Relaxed structures from a DFT study of interstitial Au in As2Te3 (C2/m)

They can include metastable forms and reference structures, such as a clean host or a free molecule. Learned potentials proposed many of the starting structures, and made any amorphous part.

A periodic cell (As20AuTe30, charge +1), relaxed in r2SCAN+rVV10 with forces of up to 0.22 eV/Å left:
51
Lattice="-0.8559 0 9.9521 7.3066 -10.0542 0.0239 7.3066 10.0542 0.0239" pbc="T T T"
Te 5.305 -2.009 0.375
Te 12.628 -0.071 0.369
Te 5.364 2.027 0.405
Te 5.413 6.021 0.387
Te 5.409 -6.469 0.794
As 10.07 -0.076 1.39
As 10.187 -4.042 1.457
As 2.797 -1.984 1.453
As 2.821 2.035 1.467
As 10.091 3.97 1.512
Te 7.475 -4.067 2.72
Te 7.395 -0.054 2.7
Te 7.369 4.007 2.776
Te 7.466 8.023 2.828
Te 7.475 -8.091 2.867
Te 3.614 -4.079 3.364
Te 10.933 -2.022 3.402
Te 3.658 -0.039 3.445
Te 3.662 4.002 3.38
Te 10.794 1.933 3.485
As 8.451 -2.04 4.192
As 8.304 1.965 4.242
As 8.511 -6.044 4.278
As 1.196 -0.043 4.304
As 8.455 5.975 4.289
As 5.017 -6.151 5.538
As 5.207 -1.866 5.651
As 12.606 -0.048 5.813
As 5.27 2.008 5.819
As 5.385 6.028 5.825
Te 10.179 -4.047 6.556
Te 2.727 -1.966 6.552
Te 10.112 -0.04 6.627
Te 2.779 2.015 6.623
Te 9.964 4.005 6.646
Te 6.476 -4.058 6.681
Te 6.205 -8.015 7.153
Te 6.259 -0.009 7.274
Te 6.29 4.001 7.335
Te 6.323 8.047 7.329
As 3.339 -3.83 8.444
As 10.882 -2.045 8.596
As 10.833 1.919 8.619
As 3.59 4.057 8.564
As 3.548 0.088 8.665
Au 5.668 -4.856 9.018
Te 8.349 -2.094 9.609
Te 1.011 0.017 9.646
Te 8.294 1.953 9.622
Te 8.328 -6.033 9.659
Te 8.265 6.016 9.698

A periodic cell (As20AuTe30, net moment 1 μB), relaxed in r2SCAN+rVV10:
51
Lattice="-0.8559 0 9.9521 7.3066 -10.0542 0.0239 7.3066 10.0542 0.0239" pbc="T T T"
Te 5.452 5.995 0.345
Te 12.768 0.022 0.376
Te 5.363 -5.982 0.478
Te 5.35 -2.014 0.545
Te 5.357 1.956 0.471
As 10.272 -4.023 1.439
As 2.7 -2.021 1.362
As 10.285 0 1.452
As 2.836 1.997 1.474
As 10.149 4.023 1.502
Te 7.205 8.032 2.457
Te 7.275 -7.966 2.64
Te 7.28 3.927 2.645
Te 7.562 -3.959 2.857
Te 7.569 -0.067 2.851
Au 5.469 -2.011 3.413
Te 11.131 -2.016 3.447
Te 3.302 -0.025 3.55
Te 10.889 2.081 3.501
Te 3.572 3.935 3.472
Te 3.307 -4.013 3.557
As 0.728 -0.038 4.053
As 8.039 6.054 4.081
As 8.37 -6.087 4.245
As 8.38 2.053 4.249
As 8.721 -2.013 4.366
As 12.605 0.005 5.81
As 5.385 1.988 5.836
As 5.292 6.017 5.777
As 5.409 -6.022 5.853
As 5.456 -2.014 6.02
Te 2.922 -2.016 6.59
Te 10.113 -4.068 6.661
Te 10.119 0.038 6.671
Te 2.893 1.949 6.663
Te 10.219 4.066 6.692
Te 6.321 8.033 7.203
Te 6.346 -8.059 7.282
Te 6.332 4.022 7.264
Te 6.436 -4.109 7.425
Te 6.43 0.089 7.411
As 3.602 -4.039 8.6
As 10.926 -2.016 8.575
As 3.598 0.009 8.598
As 10.929 2.07 8.626
As 3.61 3.949 8.591
Te 1.064 -0.015 9.563
Te 8.375 6.019 9.588
Te 8.393 -6.032 9.675
Te 8.418 -2.01 9.704
Te 8.403 2 9.675

A periodic cell (As20AuTe30, charge -1), relaxed in r2SCAN+rVV10:
51
Lattice="-0.8559 0 9.9521 7.3066 -10.0542 0.0239 7.3066 10.0542 0.0239" pbc="T T T"
Te 5.384 -5.996 0.345
Te 12.695 -0.034 0.309
Te 5.381 2.001 0.427
Te 5.37 6.061 0.429
Te 5.343 -2.033 0.496
As 2.801 1.988 1.316
As 10.21 -0.023 1.406
As 10.14 4.054 1.391
As 10.107 -4.083 1.465
As 2.726 -1.964 1.532
Te 7.25 -8.03 2.336
Te 7.352 -3.928 2.635
Te 7.391 3.853 2.58
Te 7.454 -0.019 2.657
Te 7.286 7.891 2.723
Te 3.462 -3.99 3.411
Te 10.923 -2.048 3.389
Te 3.532 0.138 3.354
Te 10.948 2.007 3.379
Te 3.472 3.979 3.376
As 8.229 -6.243 4.014
As 8.435 1.965 4.148
As 8.222 5.896 4.12
As 8.396 -2.015 4.163
As 1.36 1.111 4.49
Au 0.551 -1.151 5.191
As 5.304 -5.992 5.717
As 12.487 0.028 5.702
As 5.471 -1.988 5.781
As 5.345 5.924 5.791
As 5.486 1.974 5.908
Te 10.154 -4.102 6.54
Te 2.92 -1.941 6.536
Te 10.032 0.019 6.62
Te 10.147 4.076 6.565
Te 3.005 2.007 6.697
Te 6.281 -8.035 7.154
Te 6.388 -4.033 7.226
Te 6.231 8.036 7.205
Te 6.437 -0.076 7.385
Te 6.424 4.024 7.368
As 10.726 -2.061 8.474
As 3.564 -3.998 8.568
As 3.625 -0.069 8.614
As 10.911 2.024 8.567
As 3.669 4.052 8.695
Te 8.405 -6.014 9.511
Te 1.073 -0.011 9.491
Te 8.331 -2.027 9.633
Te 8.391 2.001 9.602
Te 8.376 6.044 9.606

A periodic cell (As20AuTe30, charge -1), relaxed in r2SCAN+rVV10 with forces of up to 0.13 eV/Å left:
51
Lattice="-0.8559 0 9.9521 7.3066 -10.0542 0.0239 7.3066 10.0542 0.0239" pbc="T T T"
Te 5.531 6.053 0.235
Te 5.433 -6.034 0.313
Te 5.452 -1.996 0.319
Te 12.727 0.027 0.364
Te 5.463 2.02 0.354
As 10.146 0.058 1.329
As 2.88 1.994 1.317
As 10.368 -4.017 1.502
As 2.982 -2.092 1.46
As 10.264 4.132 1.487
Te 7.49 3.963 2.679
Te 7.469 8.138 2.654
Te 7.66 -7.948 2.914
Te 7.645 -0.07 2.921
Te 4.217 -4.024 3.009
Te 7.868 -4.024 2.96
Te 11.332 -1.967 3.404
Te 3.783 -0.062 3.407
Te 11.086 2.091 3.409
Te 4.028 4.009 3.375
As 1.296 -0.022 4.217
As 8.614 2.044 4.261
As 7.444 6.056 4.29
As 8.905 -6.04 4.446
As 8.894 -1.978 4.427
Au 2.542 -3.945 4.996
As 4.921 6.057 5.348
As 12.477 0.036 5.685
As 5.225 2.006 5.683
As 5.025 -6.034 5.762
As 4.98 -2.002 5.756
Te 10.007 0.027 6.579
Te 2.75 2.012 6.558
Te 9.761 -4.013 6.797
Te 2.549 -1.906 6.802
Te 9.881 3.965 6.77
Te 6.168 4.109 7.013
Te 6.142 8.007 6.996
Te 6.245 -7.995 7.159
Te 6.101 -4.006 7.159
Te 6.271 -0.04 7.155
As 3.625 4.111 8.433
As 10.917 -2.053 8.497
As 3.531 -4.02 8.56
As 3.737 0.063 8.687
As 10.981 1.993 8.683
Te 1.121 0.066 9.613
Te 8.377 1.98 9.625
Te 8.455 -5.983 9.736
Te 8.428 -2.047 9.736
Te 8.347 6.046 9.675

A periodic cell (As40AuTe60, charge -1), relaxed in r2SCAN+rVV10:
101
Lattice="-14.6132 0 -0.0479 -6.4507 10.0542 -9.9761 -6.4507 -10.0542 -9.9761" pbc="T T T"
Te -14.859 0.031 -19.534
As -17.412 0.036 -18.492
Te -20.007 0.034 -17.05
Te -12.677 2.01 -17.067
Te -12.668 -1.998 -17.033
Te -16.485 -2.008 -16.573
Te -23.758 0.034 -16.617
Te -16.475 2.034 -16.598
As -18.913 2.075 -15.575
As -11.683 4.073 -15.636
As -11.578 -4.013 -15.536
As -18.919 -1.991 -15.546
As -11.568 0.022 -15.531
As -22.464 -2.035 -14.462
As -15.131 -4.038 -14.356
As -15.144 0.003 -14.365
As -22.397 2.021 -14.393
As -15.118 4.03 -14.342
Te -17.585 -4.04 -13.37
Te -17.59 0.027 -13.369
Te -10.268 -6.083 -13.338
Te -10.275 -2.004 -13.341
Te -10.24 2.07 -13.326
Te -17.57 4.059 -13.343
Te -10.175 6.128 -13.273
Te -21.364 -4.028 -12.96
Te -21.347 -0.026 -12.99
Te -14.053 -6.024 -12.821
Te -14.077 -2.013 -12.846
Te -14.073 2.004 -12.829
Te -14.036 6.034 -12.839
Te -21.24 3.739 -12.704
As -9.311 0.053 -11.464
As -9.32 -8.109 -11.402
As -16.694 -6.055 -11.399
As -9.323 -4.088 -11.449
As -16.696 -2.011 -11.432
As -16.704 2.028 -11.401
As -9.267 4.065 -11.4
As -16.647 6.036 -11.377
As -9.423 8.037 -11.244
Te -19.277 -2.005 -10.488
Te -19.244 -6.114 -10.382
Te -19.259 2.089 -10.371
Te -11.887 -8.052 -10.305
Te -11.84 -3.993 -10.321
Te -11.829 -0.01 -10.337
Te -11.871 4.037 -10.314
Te -19.173 6.013 -10.269
Te -11.953 8.05 -10.223
Te -8.237 -2.022 -9.794
Te -15.684 -8.011 -9.652
Te -8.397 -6.05 -9.685
Te -15.778 -3.991 -9.669
Te -15.79 -0.023 -9.655
Te -8.391 2.013 -9.658
Te -15.689 3.988 -9.65
Te -15.689 8.039 -9.641
Te -8.396 6.017 -9.548
As -18.369 -4.016 -8.711
As -10.664 -1.973 -8.657
As -18.382 0.024 -8.699
As -10.922 -6.022 -8.611
As -10.919 2.055 -8.623
As -18.239 8.051 -8.571
As -18.194 -7.958 -8.537
As -18.203 3.966 -8.541
As -10.959 6.025 -8.53
Te -13.327 -1.974 -7.435
Te -6.397 -4.119 -7.263
Te -6.408 0.104 -7.222
Te -13.539 -5.985 -7.137
Te -13.55 2.01 -7.122
Te -6.228 4.037 -7.082
Te -13.558 6.024 -7.062
Te -17.739 -2.008 -6.858
Te -17.388 -5.906 -6.667
Te -9.943 -4.042 -6.654
Te -17.387 1.893 -6.666
Te -9.945 0.029 -6.632
Te -10.026 4.008 -6.625
Te -17.315 6.001 -6.644
As -5.486 -2.016 -5.759
As -12.413 -3.95 -5.746
Au -15.296 -2.139 -5.727
As -12.409 -0.009 -5.732
As -5.224 1.998 -5.634
As -12.457 4.003 -5.588
As -8.698 -2.014 -4.369
As -8.659 1.996 -4.351
As -15.974 3.965 -4.414
As -15.752 -0.213 -4.053
As -15.773 -3.85 -3.966
Te -11.116 1.978 -3.363
Te -11.119 -2.01 -3.323
Te -3.697 -0.104 -3.323
Te -7.576 -0.004 -2.862
Te -14.835 2.196 -2.757
Te -14.829 -1.991 -2.304
As -10.204 -0.017 -1.397
Te -12.718 0.027 -0.285

A periodic cell (As20AuTe30, charge +1), relaxed in r2SCAN+rVV10 with forces of up to 0.12 eV/Å left:
51
Lattice="-0.8559 0 9.9521 7.3066 -10.0542 0.0239 7.3066 10.0542 0.0239" pbc="T T T"
Te 12.682 -0.026 0.344
Te 5.391 2.033 0.317
Te 5.33 6.106 0.299
Te 5.383 -6.1 0.449
Te 5.344 -2.011 0.422
As 2.859 2.044 1.342
As 10.116 -3.976 1.422
As 10.178 0.071 1.423
As 10.11 4.03 1.404
As 2.734 -2.039 1.486
Te 7.345 3.88 2.478
Te 7.456 -3.925 2.69
Te 7.475 -0.022 2.667
Te 7.354 7.933 2.696
Te 7.502 -7.977 2.805
Te 3.828 0.019 3.276
Te 3.647 4.065 3.296
Te 3.484 -4.059 3.409
Te 10.987 -1.998 3.357
Te 10.862 2.03 3.399
As 8.34 2.019 4.128
As 8.246 5.853 4.084
As 8.469 -5.906 4.184
As 8.496 -1.979 4.229
As 1.636 0.606 4.524
Au 7.959 8.497 5.307
As 12.433 0.029 5.722
As 5.244 1.995 5.728
As 5.085 6.009 5.659
As 5.422 -5.997 5.807
As 5.523 -2.018 5.77
Te 2.71 2.043 6.532
Te 9.946 -4.027 6.575
Te 3.005 -2.113 6.591
Te 9.968 0.083 6.59
Te 10.229 4.05 6.587
Te 6.212 4.028 7.141
Te 6.307 -8.096 7.219
Te 6.33 0.056 7.249
Te 6.096 8.03 7.169
Te 6.435 -4.011 7.334
As 10.641 -1.912 8.498
As 3.553 -0.119 8.592
As 10.901 2.053 8.579
As 3.638 -4.088 8.652
As 3.617 4.135 8.652
Te 8.369 -6.031 9.623
Te 8.233 -1.943 9.634
Te 1.036 -0.055 9.586
Te 8.376 2.025 9.582
Te 8.389 6.014 9.558

A periodic cell (As20AuTe30, charge +1), relaxed in r2SCAN+rVV10:
51
Lattice="-0.8559 0 9.9521 7.3066 -10.0542 0.0239 7.3066 10.0542 0.0239" pbc="T T T"
Te 5.525 -2.059 0.313
Te 5.376 2.026 0.323
Te 5.388 -6.034 0.389
Te 12.688 0.029 0.444
Te 5.416 6.103 0.361
As 10.131 0.085 1.308
As 2.818 1.912 1.268
As 10.208 -3.863 1.384
As 10.164 3.983 1.394
As 3.125 -2.117 1.464
Te 7.296 0.009 2.579
Te 7.407 -4.054 2.679
Te 7.429 4.084 2.705
Te 7.538 -8.037 2.828
Te 7.657 8.068 2.785
Te 3.77 -4.099 3.374
Te 10.728 -1.881 3.399
Te 3.812 0.014 3.387
Te 10.801 1.999 3.416
Te 3.718 4.007 3.404
As 8.29 1.988 4.13
As 8.486 -5.989 4.223
As 8.182 -1.976 4.164
As 8.601 6.008 4.245
As 1.369 0.035 4.284
Au 5.801 7.603 4.651
As 4.798 5.448 5.412
As 5.247 -2.025 5.718
As 5.262 1.897 5.759
As 5.473 -6.036 5.86
As 12.879 0.188 5.924
Te 10.327 0.056 6.546
Te 2.758 -2.02 6.602
Te 2.785 1.988 6.641
Te 10.248 4.004 6.582
Te 9.923 -4.007 6.698
Te 6.24 3.969 7.134
Te 6.292 -3.967 7.303
Te 6.284 -0.075 7.252
Te 6.424 8.137 7.265
Te 6.458 -7.891 7.528
As 3.589 -4.091 8.533
As 11.038 -1.969 8.475
As 3.619 -0.029 8.527
As 10.984 2.01 8.58
As 3.583 4.018 8.594
Te 8.428 -1.979 9.531
Te 8.396 2.084 9.491
Te 1.102 -0.069 9.637
Te 8.388 6.065 9.635
Te 8.364 -6.022 9.654

A periodic cell (As20AuTe30, charge +1), relaxed in r2SCAN+rVV10 with forces of up to 0.11 eV/Å left:
51
Lattice="-0.8559 0 9.9521 7.3066 -10.0542 0.0239 7.3066 10.0542 0.0239" pbc="T T T"
Te 5.401 -2.046 0.202
Te 5.356 2.062 0.157
Te 5.315 5.999 0.346
Te 5.493 -6.008 0.376
Te 12.651 -0.011 0.464
As 2.874 -2.092 1.314
As 10.071 0.06 1.412
As 2.881 1.915 1.356
As 10.111 -4.059 1.491
As 10.287 4.039 1.518
Au 7.027 -1.789 2.349
Te 7.326 0.813 2.474
Te 7.576 7.987 2.778
Te 7.663 -8.117 2.929
Te 7.664 4.126 2.938
Te 7.516 -4.341 3.011
Te 3.823 -3.993 3.332
Te 3.795 -0.004 3.285
Te 3.908 4.006 3.269
Te 10.863 -1.978 3.425
Te 11.125 2.05 3.434
As 1.368 -0.132 4.26
As 8.464 -2.317 4.376
As 8.68 2.12 4.39
As 8.696 6.151 4.36
As 8.965 -6.413 4.554
As 5.149 2.064 5.615
As 5.295 -6.089 5.688
As 5.202 -2.028 5.705
As 5.174 6.076 5.677
As 12.67 0.003 5.771
Te 2.63 2 6.52
Te 9.978 -3.972 6.595
Te 2.739 -2.041 6.553
Te 10.192 0.036 6.612
Te 10.113 3.958 6.61
Te 6.204 0.085 7.091
Te 6.17 4.049 7.12
Te 6.388 -8.033 7.195
Te 6.25 -4.028 7.191
Te 6.285 7.989 7.211
As 3.578 -4.242 8.478
As 3.419 4.135 8.491
As 3.619 -0.019 8.565
As 10.961 1.932 8.601
As 10.901 -1.968 8.656
Te 8.274 -5.987 9.639
Te 1.065 -0.034 9.594
Te 8.471 2.052 9.571
Te 8.389 5.956 9.636
Te 8.367 -1.934 9.655

A periodic cell (As40AuTe60, charge +2, net moment 1 μB), relaxed in r2SCAN+rVV10:
101
Lattice="-14.6132 0 -0.0479 -6.4507 10.0542 -9.9761 -6.4507 -10.0542 -9.9761" pbc="T T T"
Te -14.818 -0.014 -19.604
As -17.37 -0.018 -18.557
Te -12.687 -2.005 -17.122
Te -19.976 0.013 -17.116
Te -12.669 2.007 -17.089
Te -23.761 -0.048 -16.665
Te -16.455 -2.023 -16.637
Te -16.445 1.976 -16.605
As -11.616 -4.008 -15.624
As -18.9 -2.001 -15.624
As -11.581 -0.019 -15.595
As -18.889 2.015 -15.592
As -11.62 4.007 -15.57
As -22.415 -2.075 -14.387
As -15.09 -0.028 -14.363
As -22.446 1.823 -14.387
As -15.099 3.99 -14.39
As -15.068 -4.043 -14.346
Te -17.551 4.023 -13.384
Te -10.212 -6.027 -13.316
Te -17.511 -4.021 -13.338
Te -10.249 -2.049 -13.322
Te -17.533 -0.023 -13.345
Te -10.27 1.938 -13.304
Te -10.336 5.991 -13.324
Te -21.303 -4.014 -12.858
Te -21.333 -0.101 -12.872
Te -21.36 3.85 -12.917
Te -14.037 5.995 -12.858
Te -13.993 -6.035 -12.839
Te -14.011 -2.023 -12.826
Te -14.049 1.984 -12.843
As -16.599 -6.028 -11.387
As -9.327 -4.083 -11.389
As -16.591 -2.011 -11.418
As -9.339 -0.026 -11.383
As -16.654 2.005 -11.448
As -9.355 3.961 -11.369
As -16.639 6.005 -11.436
As -9.267 8.041 -11.415
As -9.336 -8.05 -11.34
Te -19.156 -6.042 -10.359
Te -19.17 -2.042 -10.38
Te -19.231 2.039 -10.436
Te -19.202 6.042 -10.406
Te -11.868 -8.034 -10.308
Te -11.832 -4.017 -10.285
Te -11.846 -0.024 -10.271
Te -11.886 3.998 -10.303
Te -11.861 8.051 -10.335
Te -15.656 -8.061 -9.675
Te -15.658 -4.005 -9.654
Te -8.292 -2.021 -9.669
Te -15.705 0.034 -9.676
Te -8.37 2.006 -9.657
Te -15.693 4.017 -9.694
Te -8.358 6.013 -9.681
Te -15.676 8.018 -9.695
Te -8.352 -6.042 -9.623
As -18.238 -8.147 -8.709
As -18.22 -3.973 -8.654
As -18.284 0.093 -8.698
As -18.238 4.032 -8.65
As -10.885 -6.038 -8.57
As -10.735 -2.006 -8.584
As -10.907 2.036 -8.565
As -10.911 6.064 -8.617
As -18.219 7.993 -8.643
Te -13.383 -1.967 -7.175
Te -6.244 4.037 -7.159
Te -13.496 -6.009 -7.105
Te -6.208 -4.033 -7.098
Te -6.255 0.025 -7.136
Te -13.477 2.042 -7.095
Te -13.517 6.042 -7.146
Te -17.412 -1.915 -6.802
Te -17.349 2.027 -6.745
Te -17.342 6.011 -6.735
Te -17.308 -6.129 -6.644
Te -9.896 -4.056 -6.648
Te -9.913 0.034 -6.631
Te -9.968 4.04 -6.64
As -5.167 2.039 -5.66
As -12.335 -4.018 -5.629
As -5.179 -1.994 -5.611
As -12.329 0.065 -5.595
As -12.404 4.07 -5.619
Au -15.174 -2.445 -5.241
As -16.255 -4.604 -4.631
As -8.626 -2.038 -4.413
As -8.616 2.016 -4.403
As -15.904 4.043 -4.356
As -15.793 0.166 -4.209
Te -11.074 -1.996 -3.4
Te -11.057 2.036 -3.389
Te -3.701 0.032 -3.345
Te -7.558 -0.017 -2.888
Te -14.74 -1.779 -2.666
Te -14.816 2.2 -2.739
As -10.132 -0.025 -1.479
Te -12.721 0.023 -0.423

A periodic cell (As40AuTe60, charge +4, net moment 1 μB), relaxed in r2SCAN+rVV10:
101
Lattice="-14.6132 0 -0.0479 -6.4507 10.0542 -9.9761 -6.4507 -10.0542 -9.9761" pbc="T T T"
Te -14.815 0.041 -19.683
As -17.392 0.033 -18.584
Te -12.627 -1.957 -17.192
Te -19.936 0.026 -17.169
Te -12.582 1.941 -17.016
Te -23.679 -0.015 -16.759
Te -16.432 -1.98 -16.662
Te -16.436 2.006 -16.681
As -11.502 -3.827 -15.625
As -18.868 -1.975 -15.636
As -11.488 -0.075 -15.633
As -18.873 2.019 -15.636
As -11.277 3.648 -15.381
As -15.104 -4.006 -14.39
As -22.369 -2.015 -14.376
As -15.056 -0.004 -14.393
As -22.318 2.002 -14.387
As -15.048 4.017 -14.416
Te -10.3 -6.019 -13.451
Te -17.551 -3.969 -13.372
Te -17.498 0.031 -13.379
Te -10.232 1.962 -13.443
Te -17.494 4.009 -13.401
Te -10.188 -1.962 -13.282
Te -10.178 5.957 -13.304
Te -14.059 -6.054 -12.923
Te -21.352 -4.074 -12.921
Te -14.007 -2.007 -12.868
Te -21.296 0.016 -12.851
Te -13.977 2.018 -12.89
Te -21.278 4.035 -12.94
Te -14.017 6.049 -12.922
As -9.369 -8.127 -11.465
As -16.661 -6.043 -11.456
As -16.582 2.055 -11.479
As -16.586 6.053 -11.486
As -9.319 -4.124 -11.362
As -16.634 -2.031 -11.44
As -9.342 4.225 -11.402
As -9.297 8.119 -11.381
As -9.347 -0.11 -11.347
Te -11.902 -8.064 -10.374
Te -19.202 -6.063 -10.391
Te -19.194 -1.998 -10.391
Te -19.119 2.097 -10.405
Te -19.148 6.042 -10.418
Te -11.864 8.057 -10.362
Te -11.908 -4.051 -10.341
Te -11.895 0.012 -10.302
Te -11.85 4.058 -10.329
Te -15.68 -8.067 -9.787
Te -15.639 8.08 -9.79
Te -8.363 -6.078 -9.687
Te -15.715 -4.047 -9.704
Te -8.477 -2.079 -9.679
Te -15.617 4.087 -9.745
Te -8.341 6.066 -9.676
Te -15.75 0.012 -9.65
Te -8.22 1.932 -9.544
As -18.213 -8.097 -8.706
As -18.255 0.093 -8.732
As -18.135 4.132 -8.674
As -18.174 8.091 -8.73
As -10.934 -6.066 -8.621
As -18.243 -4.12 -8.635
As -10.927 6.1 -8.607
As -11.095 -2.041 -8.532
As -10.883 2.02 -8.524
Au -6.593 -1.713 -7.779
Te -6.736 0.856 -7.354
Te -13.499 -6.053 -7.188
Te -13.49 2.067 -7.164
Te -13.482 6.091 -7.189
Te -13.564 -2.02 -7.127
Te -6.12 4.26 -7.053
Te -6.244 -4.284 -7.032
Te -17.195 -6.113 -6.77
Te -10.031 -4.053 -6.691
Te -17.222 2.083 -6.694
Te -9.99 4.06 -6.651
Te -17.221 6.135 -6.714
Te -17.406 -2.099 -6.634
Te -10.098 -0.016 -6.615
As -5.224 -2.277 -5.666
As -12.438 4.071 -5.651
As -12.456 -4.049 -5.642
As -12.505 0.028 -5.569
As -4.931 2.391 -5.504
As -15.913 -4.02 -4.494
As -8.679 -2.022 -4.485
As -16 -0.028 -4.497
As -8.738 2.034 -4.491
As -15.974 3.988 -4.533
Te -11.119 -2.027 -3.461
Te -3.811 -0.039 -3.373
Te -11.169 2.036 -3.433
Te -14.867 -2.01 -2.991
Te -7.624 0.006 -3.009
Te -14.928 1.992 -3.012
As -10.178 0.001 -1.556
Te -12.733 -0.012 -0.457

A periodic cell (As40AuTe60, charge +3), relaxed in r2SCAN+rVV10:
101
Lattice="-14.6132 0 -0.0479 -6.4507 10.0542 -9.9761 -6.4507 -10.0542 -9.9761" pbc="T T T"
Te -14.815 0.039 -19.672
As -17.387 0.015 -18.561
Te -12.625 -1.978 -17.168
Te -19.93 0.002 -17.148
Te -12.583 1.917 -17.019
Te -16.415 -1.987 -16.65
Te -23.676 -0.016 -16.734
Te -16.428 2.018 -16.674
As -11.51 -3.861 -15.619
As -18.856 -1.997 -15.607
As -11.488 -0.085 -15.608
As -18.866 2.008 -15.621
As -11.306 3.642 -15.384
As -15.115 -4.017 -14.419
As -22.4 -2.02 -14.414
As -15.071 0 -14.42
As -22.337 2.024 -14.428
As -15.058 4.03 -14.432
Te -10.247 1.978 -13.452
Te -10.319 -6.036 -13.446
Te -17.572 -3.998 -13.404
Te -17.523 0.02 -13.414
Te -17.512 4.011 -13.417
Te -10.217 -1.975 -13.302
Te -10.2 5.968 -13.298
Te -21.284 4.047 -12.954
Te -14.071 -6.055 -12.929
Te -21.364 -4.065 -12.937
Te -14.031 -2.009 -12.89
Te -21.312 0.026 -12.898
Te -13.985 2.029 -12.909
Te -14.017 6.055 -12.927
As -9.378 -8.137 -11.452
As -16.68 -6.044 -11.461
As -16.666 -2.038 -11.477
As -16.602 2.059 -11.512
As -16.596 6.061 -11.489
As -9.349 -4.144 -11.381
As -9.371 -0.094 -11.38
As -9.347 4.23 -11.406
As -9.304 8.118 -11.378
Te -11.906 -8.079 -10.36
Te -19.209 -6.065 -10.383
Te -11.924 -4.062 -10.353
Te -19.213 -2.003 -10.404
Te -19.129 2.081 -10.435
Te -19.143 6.032 -10.402
Te -11.906 0.008 -10.321
Te -11.849 4.049 -10.323
Te -11.858 8.046 -10.341
Te -15.678 -8.058 -9.786
Te -15.618 4.06 -9.76
Te -15.64 8.07 -9.785
Te -8.382 -6.069 -9.681
Te -15.73 -4.035 -9.721
Te -8.492 -2.074 -9.714
Te -15.764 -0.002 -9.681
Te -8.349 6.057 -9.667
Te -8.237 1.937 -9.562
As -18.267 0.073 -8.753
As -18.196 -8.108 -8.682
As -18.125 4.111 -8.677
As -18.164 8.078 -8.696
As -10.943 -6.082 -8.612
As -18.245 -4.127 -8.618
As -10.922 6.082 -8.581
As -11.098 -2.057 -8.547
As -10.889 2.005 -8.533
Au -6.65 -1.74 -7.771
Te -6.734 0.836 -7.376
Te -13.511 -6.067 -7.186
Te -13.506 2.042 -7.182
Te -13.487 6.064 -7.178
Te -13.581 -2.041 -7.147
Te -6.132 4.224 -7.066
Te -6.258 -4.303 -7.041
Te -17.201 -6.093 -6.745
Te -10.04 -4.04 -6.693
Te -17.23 2.051 -6.678
Te -17.214 6.091 -6.7
Te -17.433 -2.078 -6.628
Te -10.104 -0.026 -6.613
Te -9.989 4.032 -6.646
As -5.258 -2.292 -5.667
As -12.47 -4.059 -5.643
As -12.524 0.012 -5.58
As -12.443 4.039 -5.643
As -4.949 2.368 -5.507
As -15.936 -3.999 -4.494
As -8.693 -2.015 -4.481
As -16.002 -0.021 -4.492
As -8.75 2.023 -4.49
As -15.994 3.989 -4.539
Te -11.139 -2.037 -3.445
Te -3.816 -0.054 -3.365
Te -11.187 2.013 -3.432
Te -14.871 -2.01 -2.976
Te -7.625 0.005 -2.996
Te -14.929 1.998 -3.006
As -10.19 -0.002 -1.547
Te -12.732 -0.025 -0.433

A periodic cell (As40AuTe60, charge +1), relaxed in r2SCAN+rVV10:
101
Lattice="-14.6132 0 -0.0479 -6.4507 10.0542 -9.9761 -6.4507 -10.0542 -9.9761" pbc="T T T"
Te -14.796 -0.014 -19.658
As -17.366 -0.069 -18.642
Te -12.614 -2.011 -17.075
Te -19.924 0.015 -17.064
Te -12.649 2.01 -17.106
Te -16.382 -1.992 -16.602
Te -23.72 0.015 -16.626
Te -16.318 1.926 -16.524
As -18.824 -2.01 -15.576
As -11.565 0.019 -15.587
As -11.595 4.028 -15.581
As -11.515 -4.019 -15.544
As -18.801 1.961 -15.506
As -15.079 -4.009 -14.405
As -22.329 -2 -14.438
As -22.399 2.021 -14.414
As -15.052 -0.006 -14.326
As -15.05 4.027 -14.329
Te -17.512 -4.014 -13.356
Te -17.523 -0.003 -13.354
Te -10.226 -6.027 -13.35
Te -10.148 -2.004 -13.347
Te -10.223 2.023 -13.327
Te -17.511 4.031 -13.337
Te -10.225 6.026 -13.328
Te -13.992 -6.025 -12.887
Te -21.284 -4.018 -12.919
Te -13.983 -2 -12.868
Te -21.291 0.025 -12.895
Te -21.307 4.021 -12.894
Te -13.985 2.018 -12.831
Te -13.982 6.034 -12.826
As -9.329 -8.11 -11.456
As -9.333 -3.953 -11.452
As -16.59 -6.03 -11.444
As -16.589 -2.019 -11.382
As -9.245 0.052 -11.392
As -16.606 2.017 -11.394
As -9.289 4.02 -11.393
As -16.602 6.042 -11.387
As -9.243 7.991 -11.394
Te -11.936 -8.315 -10.565
Te -11.939 -3.738 -10.564
Te -19.13 -6.028 -10.357
Te -19.14 -2.001 -10.337
Te -11.813 0.067 -10.302
Te -19.138 2.018 -10.322
Te -11.823 4.024 -10.284
Te -19.136 6.033 -10.32
Te -11.812 7.981 -10.3
Te -15.644 -8.029 -9.668
Te -8.152 -6.027 -9.678
Te -15.645 -4.013 -9.669
Te -8.345 -1.986 -9.678
Te -15.629 0.008 -9.663
Te -8.297 2.034 -9.652
Te -15.635 4.027 -9.672
Te -8.295 6.017 -9.653
Te -15.626 8.053 -9.656
Au -12.53 -6.028 -9.307
As -10.912 -1.93 -8.662
As -18.183 -8.034 -8.621
As -18.184 -4.013 -8.621
As -18.172 0.012 -8.59
As -10.837 2.036 -8.551
As -18.17 4.029 -8.589
As -18.169 8.049 -8.585
As -10.834 6.015 -8.546
As -10.269 -6.023 -8.16
Te -6.196 -4.007 -7.127
Te -13.479 -2.006 -7.096
Te -6.167 0.016 -7.097
Te -13.441 2.028 -7.115
Te -6.153 4.028 -7.076
Te -13.441 6.029 -7.116
Te -13.632 -6.021 -6.874
Te -17.239 2.013 -6.655
Te -17.238 6.043 -6.656
Te -17.307 -6.024 -6.64
Te -17.271 -2.011 -6.65
Te -9.933 -0.006 -6.625
Te -9.908 4.025 -6.596
Te -9.87 -3.914 -6.546
As -5.115 -2.014 -5.608
As -12.376 0.016 -5.603
As -5.065 2.023 -5.569
As -12.364 4.032 -5.584
As -12.361 -3.955 -5.543
As -15.882 -0.012 -4.466
As -15.951 -4.034 -4.439
As -8.625 2.005 -4.42
As -15.933 4.024 -4.444
As -8.597 -1.997 -4.345
Te -11.065 -1.994 -3.364
Te -3.702 0 -3.37
Te -11.059 2.014 -3.374
Te -14.842 -2.034 -2.921
Te -7.531 -0.002 -2.885
Te -14.836 2.011 -2.945
As -10.138 0.014 -1.407
Te -12.688 0.001 -0.358
